Calculated properties

| crystal | symmetry | experiment | functional | bulk elastic modulus [GPa] |
|---|---|---|---|---|
| tetragonal Ca2LaY | P4mm, No. 99 | - | DFT-PBEsol | 25 |
| cubic TiAuZnAl | F-43m, No. 216 | - | DFT-PBEsol | 134 |
| rocksalt SnSe | - | SnSe (Pnma): bulk modulus = 31 GPa (isothermal) | PET-OMAD-S (machine-learned potential) | 57 |
| CuGa3P2S2 | P-4m2 | - | PET-OMat-S (machine-learned potential) | 74 |
| cubic ScRhPdCd | F-43m, No. 216 | - | PET-OMat-S (machine-learned potential) | 125 |
| rhombohedral Sr2AuP | R3m, No. 160 | - | PET-OMAD-S (machine-learned potential) | 36 |
| Cd2AgZn | Pm | - | PET-OMAD-S (machine-learned potential) | 79 |
| orthorhombic SnPbSi2O8 | Cmmm, No. 65 | - | DFT-PBEsol | 223 |
| TaRuGe | P-6m2 | - | PET-MAD-S 1.6 (machine-learned potential) | 196 |
| YScCTe | P-6m2 | - | HISS | 104 |
| cubic SrCaPtCu | F-43m, No. 216 | - | PET-MAD-S 1.6 (machine-learned potential) | 48 |
| In4AlP4Sb | R3m | - | PET-OMat-S (machine-learned potential) | 56 |